When TaMoN (space group P4/nmm) is calculated with r²SCAN (remark: the lattice has imaginary phonons at 295 K in one or more functionals), the lattice constant a is 3.0775 Å and the lattice constant c is 7.8151 Å. As measured, TaMoN (P4/nmm) has a = 3.081, c = 7.8 Å (diffraction).
We ran r²SCAN on Ag in an interstitial position in GaN (lowest-energy configuration for each charge state) (remark: not checked against measurements) and found that its relaxation volume (charge +1, Fermi level at the valence band top) is 19.9 Å³, its relaxation volume (charge +1, Fermi level at the conduction band bottom) is 25.6 Å³, its slope of the formation energy with tensile biaxial strain in the (001) plane (charge +1, Fermi level at the valence band top) is -335 meV/%, its slope of the formation energy with tensile strain under uniaxial stress along [100] (charge +1, Fermi level at the valence band top, minimum over orientations) is -118 meV/% and its slope of the formation energy with tensile strain under uniaxial stress along [100] (charge +1, Fermi level at the valence band top, maximum over orientations) is -102 meV/%.
We ran r²SCAN-D4/SMD//B3LYP-D4 on the oxidation of the Si–Ge bond in SiH$_{2}$(GeH$_{3}$)-GeH$_{3}$ (a cluster model of SiGe) by aqueous H$_{2}$O$_{2}$ in the presence of HF (3 extra explicit H2O, preassociated etchant at 1 mol/L, concerted oxidation) (remark: this method missed its lab check; the change with temperature is unreliable; ωB97M-V's barriers for Ge and SiGe are far above those from measured etch rates) and found that its log10 of the Eyring rate per bond in s⁻¹ (80 °C, 1 mol/L of preassociated etchant) is -0.5.
When the gas-phase reaction GeCl2(OH)2 → GeCl(OH)2 + Cl is calculated with CCSD(T)//PBE0-D3(BJ), the bond dissociation enthalpy at 298 K is 391.1 kJ/mol.
We ran r²SCAN ΔSCF on r²SCAN+rVV10 geometries on a Cl atom (in Cl3Hf; bonded to Hf; one of 3 alike) of the adsorbed product of the step S-H* + HfCl4 → S-HfCl3* + HCl on zinc-blende ZnS(110), with one H2S for each top Zn, a third of them split into SH and H (coverage 0.82 per nm²) (remark: its lab check passed, but had no case like this; the surface is metastable, as it has a lower form; the product may have lower forms) and found that its core-level Cl 2p3/2 binding energy (from the vacuum level of the adsorbate-free surface, calibrated to one measured line) is 203.39 eV.
When an O atom (bonded to 2 In and 1 Ga at 1.86 to 2.16 Å) in non-crystalline InGaZnO$_{4}$ formed by cooling at 270 kelvin per picosecond (defect-free quenched configuration #3) is calculated with LAK on r²SCAN geometries (remark: such values missed their lab check; a learned potential made the glass), the quadrupole coupling C_Q of ¹⁷O is 5.09 MHz.
We ran RPBE//r²SCAN+rVV10 on the reaction 1/2 Cl2(g) → Cl(surface) on initially clean Si(100)-p(2×2) with buckled dimers after adsorption of 6.8 Cl atoms per nm² (1.18 nm^2 surface supercell) (remark: r2SCAN+rVV10 missed its lab check on metals) and found that its mean reaction energy (from zero up to this coverage) is -2.36 eV and its mean reaction energy (from 5.1 per nm² up to this coverage) is -2.34 eV.
We ran r²SCAN with HSE06 band edges on a Mn-for-Si substitution in β-Si$_{3}$N$_{4}$ (optimal growth conditions for doping, Mn at -0.65 eV and Si at -1.6 eV on a chemical-potential scale where the pure elements are 0) (remark: not checked against measurements) and found that its formation energy with Fermi level at valence band top (charge +1) is 1.67 eV, its formation energy with Fermi level at valence band top (charge 0) is 2.82 eV, its formation energy with Fermi level at valence band top (charge -1) is 4.87 eV, its formation energy with Fermi level at valence band top (charge -2) is 8.15 eV and its formation energy with Fermi level in mid gap is 1.99 eV.